Calculated properties

When orthorhombic copper cobalt tin sulphide (Fmm2) (+2% uniaxial strain along [001]) is calculated with DFT-PBE, the total magnetic moment per atom is 0.00 μB/atom.
When orthorhombic Sr2NiIn2O6 (Cmce) is calculated with PBE+U, the total magnetic moment per atom is 0.15 μB/atom.
We ran optB88-vdW on tetragonal Fe2Co2N (P4/mmm) (at 7.5 GPa) and found that its total magnetic moment per atom is 1.45 μB/atom.
We ran HSEsol on Li4NbCu3O8 (C2/m) (+4.5% biaxial strain in the (001) plane) and found that its total magnetic moment per atom is 0.25 μB/atom.
When monoclinic Na7Cr5O12 (C2/m) is calculated with DFT (r2SCAN), the total magnetic moment per atom is 0.54 μB/atom.
We ran DFT-PBE on tetragonal VMoN2 (P4/mmm) (at 3 GPa) (remark: doubtful) and found that its total magnetic moment per atom is 0.08 μB/atom.
When CaAlMn2Bi4 (Pmm2) is calculated with DFT (r2SCAN), the total magnetic moment per atom is 0.00 μB/atom.
When Co2ReCrO6 (R3) is calculated with DFT (r2SCAN), the total magnetic moment per atom is 0.10 μB/atom.
When monoclinic RbScV2O7 (P2/c) is calculated with PBE+U, the total magnetic moment per atom is 0.00 μB/atom.
We ran DFT-PBEsol on CeCu2SiGe (I4mm) (+0.8% biaxial strain in the (100) plane) and found that its total magnetic moment per atom is 0.06 μB/atom.
When rhombohedral Mn2ZrTiO6 (R3) (+3.6% biaxial strain in the (0001) plane, other dimensions held) is calculated with hybrid DFT (HSE06) (remark: not the ground state), the total magnetic moment per atom is 1.00 μB/atom.
When orthorhombic Bi2TiFeO6 (Amm2) is calculated with DFT (LDA), the total magnetic moment per atom is 0.40 μB/atom.
We ran rVV10 on cubic Sr2CoWS6 (Fm-3m) (at 4 GPa) and found that its total magnetic moment per atom is 0.10 μB/atom.
We ran DFT (r2SCAN) on orthorhombic Na2NiSbF7 (Imma) and found that its total magnetic moment per atom is 0.00 μB/atom.
We ran DFT-PBEsol on Co (Fd-3m) (remark: doubtful) and found that its total magnetic moment per atom is 1.71 μB/atom. Experimentally, Co (hexagonal, P63/mmc) has a saturation moment per atom of 1.715 μB (near 0 K).
When Cu2As2O7 (C2) (+1% biaxial strain in the (100) plane) is calculated with DFT-PBE (remark: not the ground state), the total magnetic moment per atom is 0.16 μB/atom.
We ran DFT (r2SCAN) on cubic CoPt (Pm-3m) and found that its total magnetic moment per atom is 1.21 μB/atom. In the lab, CoPt (L1_0, P4/mmm) shows a saturation moment per atom of 0.95 μB (sample only partially ordered, neutron diffraction).
When Ba3Eu2Hg5Sn (P-6m2) is calculated with PBE+U, the total magnetic moment per atom is 1.35 μB/atom.
When Co5Cu3 (Fmm2) is calculated with revPBE, the total magnetic moment per atom is 1.03 μB/atom.
We ran DFT-PBE on MnFe2Al (I4/mmm) (-0.75% biaxial strain in the (100) plane) and found that its total magnetic moment per atom is 0.00 μB/atom. When unstrained MnFe2Al (Fm-3m) is measured, the saturation moment per atom is 0.3425 μB (2 K, spontaneous magnetization).
We ran r2SCAN+rVV10 on PdPtNi2 (P2/m) and found that its total magnetic moment per atom is 0.59 μB/atom.
We ran RPBE on hexagonal V2WMoS8 (P-6m2) and found that its total magnetic moment per atom is 0.13 μB/atom.
We ran DFT-PBE on rutile manganese(IV) oxide (at 5 GPa) and found that its total magnetic moment per atom is 1.00 μB/atom.
When orthorhombic CaFeSn2O6 (Amm2) (at 8 GPa) is calculated with DFT-PBE, the total magnetic moment per atom is 0.40 μB/atom.
When hexagonal MoReS4 (P-6m2) (at 3 GPa) is calculated with DFT (LDA), the total magnetic moment per atom is 0.00 μB/atom.
When a sheet of VSe2 is calculated with DFT-PBE, the total magnetic moment per atom is 0.22 μB/atom.
When tetragonal Gd2Ru4In17 (I-42m) is calculated with PBE+U, the total magnetic moment per atom is 0.00 μB/atom.
When tetragonal Fe6PtAu (P4/mmm) is calculated with AM05, the total magnetic moment per atom is 2.03 μB/atom.
When orthorhombic BaGd2Se4 (Pnma) is calculated with PBE+U, the total magnetic moment per atom is 0.00 μB/atom.
We ran LAK on tetragonal MnFe3 (P4/mmm) and found that its total magnetic moment per atom is 2.82 μB/atom.
When NbMoTiVO8 (Cm) is calculated with DFT-PBE (remark: doubtful), the total magnetic moment per atom is 0.06 μB/atom.
When TiPtTe4 (P2/m) (at 6 GPa) is calculated with vdW-DF2, the total magnetic moment per atom is 0.03 μB/atom.